tetragonal TiTaC2 (titanium tantalum carbide) (space group P4/mmm) by SevenNet-l3i5 (machine-learned potential) => elastic tensor component C44 150.6 GPa, VRH Poisson's ratio 0.233, longitudinal sound velocity v_l (polycrystalline) 7.469 km/s, transverse sound velocity v_t of the polycrystalline aggregate 4.405 km/s, Debye temperature derived from elastic moduli 658.2 K
monoclinic C2SiTi (space group Cm), pressure: 1.5 GPa by HSE06+D3(BJ) => calculated energy band gap 1.7 eV
PbGe3 (space group P3m1), on the lattice of SnGe3 by PET-MAD-S 1.6 (machine-learned potential) => frequency of the lowest Γ-point optical mode (negative values denote imaginary frequencies) 22.84 cm^-1
rhombohedral ordered In0.4Ga0.4Al0.2P (space group R3m), biaxially strained by -3.6% in the (0001) plane by HSEsol => calculated energy band gap 1.4 eV
BaZrGe2 (space group Pmn21), +1% uniaxial strain along [010] by DFT (PBEsol) => cell volume per atom 24 A^3/atom
tetragonal Ba2TaSnO6 (barium tantalum tin oxide) (space group P4/mmm), biaxially strained by +1.5% in the (001) plane by r2SCAN+SOC => average DOS within approximately ±0.4 eV of the Fermi level 0.158 states/eV per atom
cubic Au-Sn compound AuSn3 (space group Fm-3m) by DFT (PBE) => cell volume per atom 25 A^3/atom
Pb2CGe (space group P3m1), at 2 GPa by rev-vdW-DF2 => cell volume per atom 23 A^3/atom
β-N4Si3, biaxially strained by -2% in the (10-10) plane by PW91 => calculated energy band gap 4.4 eV; vs measured: unstrained N4Si3 (amorphous): band gap 5.0 eV (298 K)
monoclinic CoGe2Ru3Si2 (space group Pm) by WC (remark: doubtful: it includes the strain energy of another functional's geometry) => E_f -0.4 eV/atom
orthorhombic ordered Cd0.75Hg0.25S0.25Te0.75 (space group Pmm2) by DFT (PBEsol) => B_0 44 GPa
monoclinic ordered Hf0.75Ti0.25N (space group P21/m), biaxially strained by +2.4% in the (100) plane by DFT (r2SCAN) => average DOS within approximately ±0.4 eV of the Fermi level 0.330 states/eV per atom, energy relative to the unstrained structure 20.82 meV atom⁻¹, mean biaxial stress (tension positive) 12.24 GPa
Hf2TiN3 (space group C2/m) by DFT (PBEsol) => shortest Ti–neighbor distance in the first coordination shell 2.125 Å, distance from Ti to its farthest first-shell neighbor 2.275 Å
monoclinic AlAsGa3N2P (space group Cm), biaxially strained by +0.75% in the (010) plane by DFT (LDA) => cell volume per atom 15 A^3/atom
YScInN3 (space group Imm2), -1.6% biaxial strain in the (001) plane by DFT (PBEsol) => energy relative to the unstrained structure 8.539 meV atom⁻¹, mean biaxial stress (tension positive) -6.493 GPa
rhombohedral ordered InP0.5As0.5 (space group R3m) by PET-OMAD-S (machine-learned potential) => cell volume per atom 27 A^3/atom
monoclinic Ni-Cu compound NiCu4 (space group C2/m) by WC => average DOS within approximately ±0.2 eV of the Fermi level 0.450 states/eV per atom
trigonal Fe-Pt-Ni compound FePtNi (space group P3m1), (0001) in-plane biaxial strain of +3%, no out-of-plane cell relaxation by DFT (LDA) => average DOS within approximately ±0.2 eV of the Fermi level 0.945 states/eV per atom, mean Fermi speed 3.665 10⁵ m/s, spin polarisation of the electronic states near the Fermi level -59.93 %, highest spin moment of any atom 2.838 μ_B, energy relative to the unstrained structure 39.01 meV atom⁻¹, mean biaxial stress (tension positive) 15.57 GPa
monoclinic Fe-Co-Cu compound Fe2CoCu (space group P2/m), (001) in-plane biaxial strain of +3.6%, no out-of-plane cell relaxation by LAK => magnetization M 1.9 Bohr magnetons per atom
rhombohedral Al7Te10 (aluminum telluride) (space group R32), biaxially strained by -1% in the (10-10) plane by PET-OMat-S (machine-learned potential) => cell volume per atom 34 A^3/atom
α-V2O5 (space group Pmmn) by PBE0 => calculated energy band gap 4.0 eV; vs measured: optical gap 2.35 eV (layered bulk V2O5, optical measurement from earlier literature)
trigonal Au-Cd-Pb compound Au3CdPb (space group P3m1), uniaxial [11-20] strain of -0.5% by DFT (PBEsol) => lattice parameter a 4.615 Å, unit-cell parameter c 5.858 Å, mass density 14.06 g cm⁻³, average distance from each atom to its closest neighbor 2.816 Å, shortest Pb–neighbor distance in the first coordination shell 2.853 Å, distance from Pb to its farthest first-shell neighbor 3.468 Å
rhombohedral AuGaIN (space group R3m) by DFT (r2SCAN) => mass density 7.655 g cm⁻³, average distance from each atom to its closest neighbor 2.499 Å, lattice parameter a 3.167 Å, ⟨d⟩ from the I site to its 6 NNs 3.167 Å
NbMoSe4, sheet, +1.5% biaxial strain in its plane by DFT (PBE) => average distance from each atom to its closest neighbor 2.574 Å, z_max − z_min of the atomic positions 3.335 Å, shortest Se–neighbor distance in the first coordination shell 2.566 Å, distance from Se to its farthest first-shell neighbor 2.621 Å
cubic ordered Hf0.5Zr0.5C (space group Fd-3m) by LAK (remark: doubtful: it includes the strain energy of another functional's geometry) => total energy with respect to the R-3m-ordered phase -0.004 meV atom⁻¹
monoclinic ordered Cs0.5K0.5GeBr3 (space group Pm) by PET-OMAD-S (machine-learned potential) => E_f -1.2 eV/atom
CsCl-type BrCs (space group Pm-3m) by HSE06@PBE => calculated energy band gap 5.5 eV; vs measured: band gap 7.3 eV
monoclinic O6Si2Ti (space group C2), biaxially strained by +0.5% in the (100) plane by DFT (PBEsol) => hole eff. mass (directional harmonic avg.) 2.681 m₀, energy relative to the unstrained structure -0.062 meV atom⁻¹, mean biaxial stress (tension positive) 0.202 GPa
monoclinic Ir-Rh-Co compound IrRh2Co3 (space group Cm), applied [010]–[001] shear of +2.25% by DFT (LDA) => average DOS within approximately ±0.2 eV of the Fermi level 1.410 states/eV per atom, spin polarisation of the electronic states near the Fermi level 10.70 %, highest spin moment of any atom 1.524 μ_B
cubic ordered VNiSn0.25Si0.75 (space group P-43m) by vdW-DF-cx => average DOS within approximately ±0.4 eV of the Fermi level 0.923 states/eV per atom, spin polarisation of the electronic states near the Fermi level 73.87 %, highest spin moment of any atom 1.160 μ_B
tetragonal BaO2 (space group I4/mmm) by PBE+D3(BJ) => cell volume per atom 17 A^3/atom; vs measured: volume 16.33 Å³/atom (diffraction)
monoclinic I2O5 (space group P21/c), biaxially strained by +3% in the (010) plane by DFT (PBEsol) => calculated energy band gap 2.6 eV